Simulation summary

Calculations on ordered Mg$_{0.5}$Zn$_{0.5}$Te (Pmn2$_{1}$) with PET-OMat-S (machine-learned potential) yield a V/N of 32 A^3/atom.

Calculations on PdSrTe (I4$_{1}$md) with r2SCAN (remark: doubtful: the gap is so narrow that the bands may be inverted) yield an effective mass of electrons of 0.81 mₑ.

Calculations on SnGe5S2Te4 (Cm) (+2% uniaxial strain along [100]) with revM06 yield a theoretical bandgap energy of 1.8 eV.

Calculations on AsAuPt$_{6}$ (Fm$\bar{3}$m) with LDA yield a density of states within about 0.2 eV of the Fermi energy of 0.968 states/eV per atom.

Calculations on ordered Zr$_{0.5}$Ti$_{0.5}$Se$_{2}$ (P$\bar{1}$) with r2SCAN (remark: doubtful: the cell and its end members may not have kept one structure) yield an alloy formation enthalpy from the P21/m parent compounds ZrSe$_{2}$ and TiSe$_{2}$ of 21.52 meV atom⁻¹.

With PET-MAD-S 1.6 (machine-learned potential), we obtain for D023 InPd$_{3}$ (ε$_{biax}$ = +2% in the (100) plane) a lowest optical phonon frequency at Γ (imaginary shown as negative) of 79.05 1/cm.

Calculations on In3GaN4 (P3m1) with PBEsol (remark: without LO-TO splitting) yield a top zone-centre optical mode of 649 1/cm.

Calculations on AuCu$_{3}$Sc$_{4}$ (P4/mmm) with BEEF-vdW yield a density of states within about 0.2 eV of the Fermi energy of 0.731 states/eV per atom.

Calculations on InTi$_{3}$Zn$_{2}$ (P4/mmm) with PBEsol yield a ΔE$_{f}$ of -0.2 eV/atom.

Calculations on AlHf$_{2}$Si$_{2}$ (Immm) with HSEsol yield a V/N of 16 A^3/atom.

With HSE06, we obtain for FrAlO2 (Fd-3m) a lowest optical phonon frequency at Γ (imaginary shown as negative) of 86.37 1/cm.

With SCAN, we obtain for MgZn2SSe2 (Cmc21) an effective mass of electrons of 0.18 mₑ.

With PBEsol, we obtain for ordered Zn$_{2}$Ta$_{0.5}$Nb$_{0.5}$N$_{3}$ (C2) a static relative permittivity of 32.

Calculations on VGa2F4 (I4/mmm) with PBEsol (remark: without LO-TO splitting) yield a top zone-centre optical mode of 559 1/cm.

With LDA, we obtain for AsCa$_{2}$PS$_{6}$ (R3) a V/N of 23 A^3/atom.

Calculations on ordered Ba$_{0.25}$Ca$_{0.75}$Se (P4/mmm) (at 8 GPa) with r2SCAN yield a volumetric change of -12.19 %.

With PBEsol, we obtain for L21 HfRu$_{2}$Sn a V/N of 16 A^3/atom.

Calculations on AuCaCsTe$_{2}$ (Cmme) with LDA yield a ΔE$_{f}$ of -1.0 eV/atom.

Calculations on Co$_{2}$FeNiZr$_{2}$ (C2/m) (keeping the Zr$_{2}$Co$_{2}$NiPd lattice) with SevenNet-0 (machine-learned potential) (remark: without LO-TO splitting) yield a top zone-centre optical mode of 236 1/cm.

With HSE06, we obtain for InLaTe$_{2}$ (R3m) an effective mass of electrons of 0.53 mₑ.

Calculations on CdS$_{7}$Zn$_{6}$ (R3m) with PBEsol yield a lowest optical phonon frequency at Γ (imaginary shown as negative) of 31.87 1/cm, an orientationally averaged electronic relative permittivity ε$_{r}$,∞ of 6.173, a zero-frequency electronic refractive index (directional average) of 2.485 and a birefringence (n$_{e}$ − n$_{o}$) of 0.018.

In the lab, unstrained ZrS2 (1T trigonal, P-3m1) shows a highest zone-centre phonon of 334 cm⁻¹ (300 K, micro-Raman spectroscopy). With rVV10, we obtain for zirconium disulphide (R$\bar{3}$m) (keeping the ZrSe$_{2}$ lattice) (remark: without LO-TO splitting) a top zone-centre optical mode of 286 1/cm.

Calculations on Al$_{7}$Pt (P$\bar{1}$) with r2SCAN yield a V/N of 15 A^3/atom.

With HSE06+D3(BJ), we obtain for S$_{2}$Se$_{2}$TaW (P3m1) (ε$_{biax}$ = +2% in the (0001) plane) a V/N of 19 A^3/atom.

Experimentally, InV3 (Pm-3n) has a band gap of 0 eV (A15, a metal, no gap). With HSE06, we obtain for InV$_{3}$ (Pm$\bar{3}$n) a theoretical bandgap energy of 0.0 eV.

Calculations on B2 InRh (ε$_{biax}$ = -1% in the (001) plane) with HSE03 yield a lowest optical phonon frequency at Γ (imaginary shown as negative) of 169.2 1/cm.

When unstrained Ag (P63/mmc) is measured, the volume is 18.04 Å³/atom (diffraction). With r2SCAN, we obtain for 4H-metallic silver (P6$_{3}$/mmc) (ε$_{biax}$ = -2% in the (0001) plane) a V/N of 17 A^3/atom.

Calculations on Pt3SSe2Te3 (P3m1) (+3% uniaxial strain along [1-100], other dimensions held) with HSE06+D3(BJ) yield a theoretical bandgap energy of 0.0 eV.

With r2SCAN, we obtain for Ba$_{2}$CaH$_{6}$ (Fm$\bar{3}$m) a static relative permittivity of 62.

With PBEsol, we obtain for TiTaWAl (Pmmm) a ΔE$_{f}$ of -0.1 eV/atom.

With MVS, we obtain for BaRbSb (P6$_{3}$/mmc) a directionally averaged hole effective mass (harmonic mean) of 0.227 mₑ.

Measurements on SrTiO3 (Pm-3m) find a volume of 11.85 Å³/atom (diffraction). Calculations on cubic perovskite strontium titanium trioxide with HSE06 yield a V/N of 12 A^3/atom.